Within PBE+D3, a neutral Bi vacancy (site 2 of 2) in BiSbTe3 (Pmc21) (40-atom cell, from the pure elements) (remark: doubtful: it includes the strain energy of another functional's geometry) is found to have a formation energy E_f of 1.49 eV. Within PBEsol, N-melilite La2Si3N4O3(100) surface (3.9 Å thick) is found to have a calculated E_gap of 2.67 eV. FeB-type zirconium monosilicide was studied in PBE, where its near-Fermi-level density of states (DOS, window half-width ≈ 0.2 eV) equals 0.267 states/eV per atom. NaMo3Se3(0001) surface (P63/m, No. 176) (9.0 Å thick) was studied in PBE, where its electron affinity equals 4.42 eV. Zn substituting for Hg in LiMgPdHg (F-43m) (1 in 8) was studied in PET-OMAD-S (machine-learned potential), where its substitutional energy equals 0.07 eV. TaNbWC3(010) surface (Imm2, No. 44) (4.4 Å thick) was studied in PBE, where its specific surface energy equals 1.44 J/m^2. ScGaO3 (C2/m, No. 12) was studied in PBEsol, where its volume equals 11.8 Å³/atom. Within PBE, the (010) surface of ScAlGaN3 (C2/c) (4.6 Å film) is found to have an electron affinity of 3.19 eV. InBNP(11-20) surface (P3m1, No. 156) (6.8 Å thick) was studied in HSE03, where its electron affinity equals 4.10 eV. Within PBE, InGaAs2(11-20) surface (P3m1, No. 156) (8.4 Å thick) is found to have a VBM depth below vacuum of 5.11 eV. Within HSE06@PBE, 2H-gallium arsenide(11-20) surface (12.2 Å thick) is found to have an electron affinity of 3.80 eV. When GaAs (cubic, F-43m) is measured, the electron affinity is 4.07 eV. A neutral Li interstitial in Sn3PtSe8 (P2/m) (24-atom cell, from the pure elements) was studied in optB88-vdW, where its formation energy E_f equals -1.50 eV. GaAl4Sb5(100) surface (Imm2, No. 44) (6.5 Å thick) was studied in r2SCAN, where its specific surface energy equals 0.67 J/m^2. Within PET-MAD-S 1.6 (machine-learned potential), NbSi3C4 (R3m) is found to have a lowest zone-center optical phonon frequency (negative if imaginary) of 115.4 cm-1. Within PBEsol, an Ag_Cu center in CuTe2 (copper ditelluride) (Pa-3, No. 205) (1 out of 8) is found to have a near-Fermi-level density of states (DOS, window half-width ≈ 0.4 eV) of 0.613 states/eV per atom. As substituting for Se (3-fold site) in orthorhombic Sb2Se3 (Pnma) (1 in 24) was studied in MACE-MPA-0+D3(BJ) (machine-learned potential), where its substitutional energy equals 0.92 eV. InGaAlAs3 (Imm2, No. 44) was studied in PBEsol, where its lowest zone-center optical phonon frequency (negative if imaginary) equals 56.28 cm-1. Within WC, cadmoselite (cadmium selenide) (remark: doubtful: it includes the strain energy of another functional's geometry) is found to have an enthalpy of formation of -0.56 eV/atom. Experiment gives it a formation enthalpy of -140 kJ/mol (298 K, thermochemical tables). Ag2CuIn(11-20) surface (P3m1, No. 156) (6.0 Å thick) was studied in PBE, where its vacuum work function equals 4.26 eV. Within LDA, TeSe2 (P1) is found to have a ρ_calc of 6.293 g/cm3, a mean NN distance of 2.560 angstrom, an avg. distance from Te to its 2 NNs of 2.667 angstrom and an avg. distance from Se to its 2 NNs of 2.587 angstrom. ZrSn3O8 (Immm, No. 71) was studied in r2SCAN, where its calculated max. energy gap near EF equals 2.479 eV and its calculated highest occupied to lowest unoccupied eigenvalue gap equals 2.479 eV. Ga3PN2 (P-1, No. 2) was studied in PBEsol, where its ρ_calc equals 5.222 g/cm3, its mean NN distance equals 1.837 angstrom, its a-axis length equals 5.839 angstrom, its unit-cell edge length b equals 5.848 angstrom, its unit-cell edge length c equals 6.064 angstrom and its avg. distance from P to its 4 NNs equals 2.196 angstrom. Within PBEsol, C40 tantalum disilicide(0001) surface (P6422, No. 181) (10.9 Å thick) is found to have a vacuum work function of 4.25 eV. When TaSi2 (P6222) is measured, the work function is 4.71 eV (298 K). A neutral Al_As center in cubic aluminum arsenide (32-atom simulation cell) was studied in PBE+D3(BJ) (remark: doubtful), where its total magnetization of the cell equals 1.94 Bohr magnetons. The (11-20) surface of hexagonal WO3 (P6/mmm) (8.7 Å film) was studied in PBE, where its electron affinity equals 6.15 eV. As measured, WO3 (P21/c) has an electron affinity of 6.4 eV. A W_Nb center (6-fold site) in Nb3B2 (P4/mbm, No. 127) (1 out of 18) was studied in r2SCAN+rVV10, where its near-Fermi-level density of states (DOS, window half-width ≈ 0.4 eV) equals 0.281 states/eV per atom. Within r2SCAN+rVV10, a two-dimensional (2D) nanosheet of TaWSe4 (Cm, No. 8) (2-layer stack) is found to have a vacuum work function of 5.54 eV. Within PBE, a neutral v_Zn center in PtZn2 (Fm-3m, No. 225) (24-atom simulation cell) is found to have a near-Fermi-level density of states (DOS, window half-width ≈ 0.4 eV) of 0.296 states/eV per atom. Within PBE0@PBE, ZnO (F-43m) is found to have a calculated max. energy gap near EF of 3.087 eV and a calculated highest occupied to lowest unoccupied eigenvalue gap of 3.087 eV. When it is measured, the band gap is 3.27 eV (zinc blende). CaPbHfTiO6 (Pm, No. 6) was studied in PBEsol, where its avg. distance from Ti to its 5 NNs equals 1.932 angstrom and its avg. distance from Hf to its 5 NNs equals 2.034 angstrom. TaPtSi2(100) surface (Pmn21, No. 31) (7.0 Å thick) was studied in PBEsol, where its VBM depth below vacuum equals 4.65 eV. AlGaPSb (Pm, No. 6) was studied in PBE, where its a-axis length equals 7.173 angstrom, its unit-cell edge length b equals 4.147 angstrom, its unit-cell edge length c equals 7.206 angstrom, its ρ_calc equals 4.094 g/cm3, its mean NN distance equals 2.466 angstrom and its β (conventional cell) equals 109.3 degrees.